DFT results

compound; symmetry; functional; remark; result; measured
SrSO4; I41/amd; PET-OMAD-S (machine-learned potential); without LO-TO splitting; top zone-centre optical mode 1103 1/cm; SrSO4 (Pnma): highest zone-centre phonon 1190 cm⁻¹ (295 K, Raman spectroscopy)
Cd3Mg2S3Se2; R3m; PET-OMat-S (machine-learned potential); -; B0 50 GPa; -